DFT results

MnFeF5 in C2/c was studied in r2SCAN, where its largest atomic spin magnetic moment equals 4.560 μ_B.
Within r2SCAN, Ba2FeNbO6 in I4/mmm is found to have a largest atomic spin magnetic moment of 4.119 μ_B and a total energy with respect to the P4/mmm configuration with 33% unlike-atom pairs of -33.81 meV/atom.
Within PW91, MnZnS2 in Cm (-0.75% biaxial strain in the (010) plane) is found to have a largest atomic spin magnetic moment of 4.290 μ_B.
Bi2FeAlO6 in R-3 (+1% biaxial strain in the (0001) plane) was studied in PBEsol, where its largest atomic spin magnetic moment equals 3.940 μ_B.
SrInVO4 in Pnma was studied in r2SCAN, where its largest atomic spin magnetic moment equals 1.910 μ_B.
In experiments on CoCl2 (R-3m), the ordered moment is 3 μB (for Co, neutron diffraction). Within LDA, CoCl2 in P-3m1 is found to have a largest atomic spin magnetic moment of 2.378 μ_B.
Within PBEsol+U, ilmenite-type MnSnO3 (at 9 GPa) is found to have a largest atomic spin magnetic moment of 4.607 μ_B.
Y2Mn2O7 in Fd-3m (+1.5% biaxial strain in the (001) plane, other dimensions held) was studied in PBEsol, where its largest atomic spin magnetic moment equals 2.801 μ_B, its energy relative to the unstrained structure equals 6.739 meV/atom and its direction-averaged in-plane stress σ_ip (positive for tension) equals 6.885 GPa.
Ni4TiSiO8 in F-43m (+1.6% uniaxial strain along [001]) was studied in r2SCAN, where its largest atomic spin magnetic moment equals 1.633 μ_B, its energy relative to the unstrained structure equals 1.688 meV/atom and its uniaxial stress (tension positive) equals 3.435 GPa.
Measurements on BiFeO3 (R3c) find an ordered moment of 3.9 μB (for Fe, give or take 0.2, including the spin that spreads onto neighbouring oxygen, at 5 K, by inelastic neutron scattering, on a single crystal). rhombohedral BiFeO3 in R3c (at 1.5 GPa) was studied in PBEsol+U, where its largest atomic spin magnetic moment equals 4.172 μ_B.
CsRbMnF6 in F-43m was studied in r2SCAN, where its largest atomic spin magnetic moment equals 2.777 μ_B.
Co2Cr3MnC4 in Cmcm was studied in PBE, where its largest atomic spin magnetic moment equals 2.670 μ_B.
Within PBE, Zr11VO24 in Pmm2 (+3% biaxial strain in the (001) plane) is found to have a largest atomic spin magnetic moment of 0.724 μ_B, an energy relative to the unstrained structure of 29.52 meV/atom and a direction-averaged in-plane stress σ_ip (positive for tension) of 13.09 GPa.
Within r2SCAN, Cu3Fe3MoO8 in R-3m is found to have a largest atomic spin magnetic moment of 3.600 μ_B.
CuCrNbO4 in C222_1 was studied in PBE+U, where its largest atomic spin magnetic moment equals 3.670 μ_B.
Li2CoNiO4 in I-4m2 was studied in PBEsol (remark: doubtful), where its largest atomic spin magnetic moment equals 0.678 μ_B.
MnBi2Se2Te2 in R3m (-1% biaxial strain in the (0001) plane) was studied in LDA, where its largest atomic spin magnetic moment equals 4.614 μ_B.
Within PBE, VSeO4 in P2_1/c (spins alternating (010) planes) is found to have a largest atomic spin magnetic moment of 1.121 μ_B.
Within r2SCAN, Ba5Mn2SbO10 in I4/mmm is found to have a largest atomic spin magnetic moment of 3.520 μ_B.
K3NaMnO4 in C2/c was studied in PBE+U, where its largest atomic spin magnetic moment equals 3.790 μ_B.
Within LDA, WMo2ReSe8 in P-6m2 (+2% biaxial strain in the (0001) plane) is found to have a largest atomic spin magnetic moment of 0.362 μ_B.
Within LDA, MnGe4Se2Te3 in I4mm is found to have a largest atomic spin magnetic moment of 4.557 μ_B.
A nanosheet of CaCuCl4 was studied in HSEsol, where its largest atomic spin magnetic moment equals 0.669 μ_B.
Cs6VSiF14 in Cmmm was studied in PBE+U, where its largest atomic spin magnetic moment equals 0.980 μ_B.
In the lab, MnTe (NiAs type, P63/mmc) shows an ordered moment of 5 μB (for Mn). MnTe in R-3m was studied in WC+U, where its largest atomic spin magnetic moment equals 4.430 μ_B.
Within SCAN, LiNbO3-type InFeO3 in R3c (remark: not the ground state) is found to have a largest atomic spin magnetic moment of 4.151 μ_B.
Within PBE, CdNiO2 in R-3m is found to have a largest atomic spin magnetic moment of 1.559 μ_B.
Within PBE+U, CoNiW2O8 in C2/m is found to have a largest atomic spin magnetic moment of 2.740 μ_B.
RbKNiF4 in P4/mmm was studied in PBE+U, where its largest atomic spin magnetic moment equals 1.830 μ_B.
EuZnAlP2 in P21/m (+2.25% uniaxial strain along [010], other dimensions held) was studied in PBE, where its largest atomic spin magnetic moment equals 6.549 μ_B and its uniaxial stress (tension positive) equals 2.264 GPa.
K2Ge2Cr2O7 in P1 was studied in r2SCAN, where its largest atomic spin magnetic moment equals 3.640 μ_B.
NaFeMnO4 in Imma was studied in r2SCAN, where its largest atomic spin magnetic moment equals 4.100 μ_B.